First-principles data

LDA gives rhombohedral Al5 N6 Sc1 (R3, No. 146) an atomic volume of 11 Å^3/atom.

PBEsol gives tetragonal La1 O2 Te1 Ti1 (P4/mmm, No. 123) a density of states within about 0.2 eV of the Fermi energy of 0.398 states/eV per atom.

PBEsol gives Ga3N2As (P3m1) (-1% biaxial strain in the (0001) plane) a calculated VBM–CBM gap of 0.0 eV.

LDA gives In (I4/mmm) a density of states within about 0.2 eV of the Fermi energy of 0.438 states/eV per atom, an average band velocity magnitude at EF of 15.34 10⁵ m/s, a single-crystal elastic constant C11 of 57.07 GPa, a single-crystal elastic constant C12 of 44.29 GPa, a single-crystal elastic constant C13 of 46.85 GPa and a single-crystal elastic constant C33 of 53.70 GPa. Experimentally, it has a C11 of 45.3 GPa (tetragonal, single crystal), a C12 of 40 GPa (single crystal), a C13 of 40.5 GPa (single crystal, 293 K) and a C33 of 44.9 GPa (tetragonal, single crystal).

Tersoff (force field) predicts that orthorhombic tridymite (SiO₂) (C222₁, No. 20) (uniaxial [010] strain of +3%) has an atomic volume of 16 Å^3/atom. In the lab, unstrained SiO2 (C2221) shows a volume of 15.08 Å³/atom (diffraction).

vdW-DF2 gives GeBi3GaTe7 (P3m1) a density of states within about 0.4 eV of the Fermi energy of 0.314 states/eV per atom.

revPBE predicts that orthorhombic Ta1 Ti1 (Cmmm, No. 65) (uniaxial [100] strain of -2.4%) has an atomic volume of 18 Å^3/atom.

PBEsol gives a nanosheet of S2 Sn1 an ionization potential of 6.7 eV.

PBEsol gives tetragonal As2 Ga4 In1 Sb3 (I4̄m2, No. 119) a K0 of 55 GPa.

PBE gives orthorhombic Al3 In1 N5 Y1 (Imm2, No. 44) a hole conductivity effective mass (directional harmonic mean) of 0.430 m_e.

MACE-MPA-0 (machine-learned potential) predicts that BaSrIrO4 (I4mm) (-4.5% uniaxial strain along [100]) has an atomic volume of 15 Å^3/atom.

PBEsol gives monoclinic Fe3 Ni1 P4 (Pm, No. 6) a density of states within about 0.2 eV of the Fermi energy of 0.393 states/eV per atom.

PBEsol predicts that orthorhombic ordered Ga₀.₂₅Al₀.₇₅As (Amm2, No. 38) (uniaxial [100] strain of -1.5%) (remark: doubtful) has a directionally averaged long-wavelength refractive index of 3.229. When Ga0.25Al0.75As (alloy, F-43m) is measured, the refractive index is 3.027 (film, at 1550 nm, m-line grating coupling).

PBEsol gives orthorhombic Co1 Fe1 Mn1 Ni1 (Pmmm, No. 47) (uniaxial [100] strain of -2%) an a of 3.384 Å, a unit cell dimension b of 3.479 Å, a lattice constant c of 3.504 Å, a mass density of 9.195 g/cm³, a mean NN distance of 2.427 Å and a shortest Co–X distance (X in the first shell) of 2.427 Å.

HSE06@PBE predicts that hexagonal ordered Ge₁.₅Si₁.₅N₄ (P6̄, No. 174) (-1.5% (0001) biaxial strain) has a calculated VBM–CBM gap of 4.8 eV.

PBEsol predicts that cubic Br6 Rb2 Sb1 (Fm3̄m, No. 225) (-3% equibiaxial strain in (001), other strain components zero) has a mean NN distance of 2.879 Å, a shortest Sb–X distance (X in the first shell) of 2.657 Å and a maximum first-shell bond length around antimony of 2.673 Å.

HSE03 gives trigonal ordered ZnS₀.₅Se₀.₅ (P3m1, No. 156) a calculated Eg (direct) of 2.331 eV.

LDA gives trigonal ordered Mg₀.₅Cd₀.₅Te (P3m1, No. 156) (uniaxial [112̄0] strain of -3%) an a of 4.542 Å, a lattice constant c of 7.441 Å, a mass density of 5.008 g/cm³, a mean NN distance of 2.758 Å, a shortest Cd–X distance (X in the first shell) of 2.772 Å and a maximum first-shell bond length around cadmium of 2.782 Å.

AM05 predicts that YNbCoAu (Amm2) (remark: doubtful: it includes the strain energy of another functional's geometry) has an enthalpy of formation of -0.1 eV per atom.

HSE06@PBE gives cubic ordered Zn₀.₇₅Hg₀.₂₅Te (P4̄3m, No. 215) (chemically ordered, P4̄2m) a calculated VBM–CBM gap of 1.6 eV.

revPBE gives rock-salt RbBr (Fm-3m) a static relative permittivity of 7. In experiments on RbBr (Fm-3m), the static permittivity is 4.9 (NaCl structure, 298 K).

PBE predicts that tetragonal ordered Cd₀.₅Zn₀.₅S (P4̄m2, No. 115) (uniaxial [100] strain of -3%) has a lowest optical phonon frequency at Γ (imaginary shown as negative) of 60.86 cm⁻¹.

mBJ gives monoclinic Ge1 Mg2 N4 Sn1 (Pc, No. 7) (+2% (001) biaxial strain) a calculated Eg (direct) of 2.994 eV.

PBE+D3(BJ) predicts that bismoclite (BiOCl) (at p = 2 GPa) has an a of 3.884 Å, a lattice constant c of 7.171 Å, a mass density of 7.994 g/cm³, a mean NN distance of 2.559 Å, a shortest O–X distance (X in the first shell) of 2.319 Å and a maximum first-shell bond length around oxygen of 2.319 Å. Measurements on BiOCl (bismoclite, P4/nmm) at ambient pressure find a density of 7.72 g/cm³. Measurements on BiOCl (tetragonal, P4/nmm) at ambient pressure find a = 3.883, c = 7.347 Å.

HSE06 gives a sheet of Pb2CrWTe6 a largest atomic spin magnetic moment of 3.187 μB.

PBE gives 2H delafossite CuGaO₂ an atomic volume of 11 Å^3/atom. Experiment gives CuGaO2 (R-3m) a volume of 11.32 Å³/atom (diffraction).

GLLB-SC predicts that a nanosheet of Bi1 S6 Sb3 (uniaxial ΔL/L0 = +0.5% along the in-plane direction orthogonal to a shortest lattice vector) has a calculated VBM–CBM gap of 3.0 eV.

PBE predicts that Cs₂SnI₆ double perovskite (+0.5% (110) biaxial strain) (remark: without LO-TO splitting) has a highest phonon wavenumber at q = 0 (without LO–TO splitting) of 150 cm⁻¹.

PBE predicts that chalcopyrite CuGaSe2 (I-42d) has a calculated Eg (direct) of 0.305 eV. In experiments on CuGaSe2 (I-42d), the band gap is 1.68 eV (chalcopyrite).

PBEsol predicts that rock-salt SrS (Fm-3m) (+1% uniaxial strain along [001]) (remark: without LO-TO splitting) has a highest phonon wavenumber at q = 0 (without LO–TO splitting) of 184 cm⁻¹. Experiment gives unstrained SrS (Fm-3m) a zone-centre TO phonon of 185 cm⁻¹.

RPBE predicts that rhombohedral C2 Mo1 Ta1 (R3̄m, No. 166) has a density of states within about 0.2 eV of the Fermi energy of 0.450 states/eV per atom and an average band velocity magnitude at EF of 5.625 10⁵ m/s.

PBE gives monoclinic Cd3 Mg2 Se4 Te1 (Cm, No. 8) an atomic volume of 30 Å^3/atom.